Calculated properties

Task: estimate the PBE result for TiZrPb2O6 (P4/mmm) (pressurized to 9 GPa) (remark: doubtful).
Answer: mean electron effective mass 0.76 electron masses

Q: What does r2SCAN give for NiTa2O6 (P-1) (+2% biaxial strain in the (001) plane) (remark: doubtful)?
A: The hole mass (harmonic mean over directions) is 4.655 m_e.

Task: estimate the PBE result for Fe4Co3Pd (P4/mmm) (on the lattice of Fe4Co3Ni).
Answer: density of states within about 0.2 eV of the Fermi level 0.957 states/eV per atom, spin polarisation near the Fermi level -71.37 % and largest spin moment on one atom 2.772 μB

Task: estimate the GFN1-xTB (tight binding) result for Nb2ZrSnS8 (P3m1) (+0.8% biaxial strain parallel to (0001)) (remark: doubtful: it relaxed to a cell whose proportions differ from the given one's by over 8%).
Answer: density of states within about 0.4 eV of the Fermi level 0.739 states/eV per atom, energy relative to the unstrained cell 1.035 meV/atom and mean in-plane stress, positive in tension 0.806 GPa

Task: estimate the HSE06 result for InAlAs2 (P3m1).
Answer: calculated band gap 1.15 eV

Q: What does PBE give for rhombohedral TiBaO3 (-1% strain applied along the [0001] axis)?
A: The static dielectric constant is 35.0.
In the lab, unstrained TiBaO3 (trigonal perovskite, R3m) shows a static permittivity of 500 (173 to 203 K, approximate, below 100 MHz).

Task: estimate the MACE-MPA-0 (machine-learned potential) result for Sn2Mg2GeO8 (C2/m).
Answer: volume 12.9 Å³ per atom

Task: estimate the PET-OMat-S (machine-learned potential) result for MnFeNi6 (Fm-3m).
Answer: volume 11.2 Å³ per atom

Q: What does PBE give for MAX-phase GaTa2C (-0.5% strain applied along the [0001] axis)?
A: The density of states within about 0.2 eV of the Fermi level is 0.398 states/eV per atom, the energy relative to the unstrained cell is 0.288 meV/atom and the uniaxial stress, positive in tension is -0.990 GPa.

Q: What does MACE-MPA-0 (machine-learned potential) give for Bi4AsO4I (C2/m)?
A: The volume is 20.9 Å³ per atom.

Task: estimate the PBE result for Ga16Ni3Tm4 (P4/mmm).
Answer: lattice constant a 6.053 Å and lattice constant c 10.94 Å

Q: What does PET-OMAD-S (machine-learned potential) give for InLiO2 (I4_1/amd) (-1.2% biaxial strain parallel to (001))?
A: The energy relative to the unstrained cell is 2.371 meV/atom and the mean in-plane stress, positive in tension is -2.875 GPa.

Q: What does PBEsol give for VHfSe4 (Pc) (+1.5% biaxial strain parallel to (001))?
A: The calculated band gap is 0.00 eV.

Task: estimate the revPBE result for SiO2 (P2_13).
Answer: volume 16.1 Å³ per atom
Experiment gives it a volume of 15.29 Å³/atom (diffraction).

Q: What does PBE give for In3PAs2 (I-4m2)?
A: The bulk modulus is 52 GPa.

Q: What does PET-OMat-S (machine-learned potential) give for Zn3MgO4 (Pmm2) (-3% biaxial strain parallel to (001)) (remark: without LO-TO splitting)?
A: The highest zone-center phonon frequency is 550 cm⁻¹.

Task: estimate the PBEsol result for AlInCu2O4 (P-3m1) (+3% biaxial strain parallel to (10-10)) (remark: doubtful).
Answer: strain normal to the (10-10) plane -2.769 %

Task: estimate the PBEsol result for Zr2SiN4 (Pm).
Answer: volume 14.6 Å³ per atom

Task: estimate the LDA result for Mn2BiScO6 (R3) (+1.2% strain applied along the [0001] axis).
Answer: largest spin moment on one atom 4.235 μB

Task: estimate the PBE result for Ni.
Answer: elastic constant C12 158.8 GPa, elastic constant C44 128.6 GPa, largest spin moment on one atom 0.627 μB, Poisson's ratio (Hill average) 0.296, longitudinal speed of sound in a polycrystal 5.989 km/s and transverse speed of sound in a polycrystal 3.225 km/s
Measurements on it find a C12 of 147.3 GPa (single crystal, 293 K, adiabatic), a C44 of 124.7 GPa (cubic, single crystal, 298 K), an ordered moment of 0.62 μB (for Ni, neutron scattering), a Poisson's ratio of 0.31 (293 K), a longitudinal speed of sound of 5.79 km/s and a transverse speed of sound of 3.016 km/s (298 K, quasi-isotropic).

Task: estimate the r2SCAN result for a 2D form of TaS2 (under an in-plane biaxial strain of +1%) (remark: without LO-TO splitting).
Answer: highest zone-center phonon frequency 396 cm⁻¹

Q: What does r2SCAN+rVV10 give for SnAuCuPd (Pmm2) (-3.6% (100) biaxial strain, out-of-plane dimension fixed)?
A: The density of states within about 0.2 eV of the Fermi level is 0.310 states/eV per atom.

Task: estimate the PBEsol result for SnSiS4 (C2).
Answer: mean electron effective mass 0.64 electron masses

Task: estimate the PBE result for sulvanite-type Cu3TaSe4 (P-43m).
Answer: lattice constant a 5.713 Å, density 6.122 g/cm³, mean distance to the nearest neighbour 2.464 Å, shortest distance from Ta to its first shell of neighbours 2.461 Å and longest distance from Ta to its first shell of neighbours 2.461 Å
Experimentally, Cu3TaSe4 (P-43m) has a = 5.661 Å (single crystal, 298 K, single-crystal X-ray diffraction).